| Compound | Space group | measured | Functional | Remark | Volume [Å³/atom] |
|---|---|---|---|---|---|
| Nb | Fd-3m | Nb (Im-3m): volume = 18.07 Å³/atom (diffraction) | r2SCAN | - | 18.8 |
| Ba2 Cu2 Hf1 S5 | C2/m | - | r2SCAN | - | 22.2 |
| Br2 I2 In2 Sn1 | C2/m | - | PET-OMat-S (machine-learned potential) | - | 39.6 |
| As4 Au4 Bi1 Pd4 Sb3 Sr4 | I4mm | - | SevenNet-0 (machine-learned potential) | - | 24.0 |
| Ba3 Sn2 Sr1 Te6 | P1 | - | HSE06 | doubtful: the cells may differ in a second way, such as a distortion that only some of them made, so their differences needn't come from the stated change | 40.1 |
| ScRh2Sn | P4/mmm | - | r²SCAN+rVV10 | - | 16.3 |
| Au1 La2 O1 P2 | C2/m | - | r2SCAN | - | 21.2 |
| Cu2 Ge1 Hg1 Se3 Te1 | Amm2 | - | PBEsol | - | 24.2 |
| Ge1 Mn1 Y1 | P4/nmm | Ge1 Mn1 Y1 (Pnma): volume = 19.69 Å³/atom (diffraction) | PBEsol | - | 18.3 |
| Y4NiPd2PtAs4 | Pm | - | r2SCAN | - | 19.6 |
| Co1 Pt5 | P4/mmm | - | EAM (force field) | - | 14.3 |
| P3 Sb1 | R3 | - | LDA | - | 21.4 |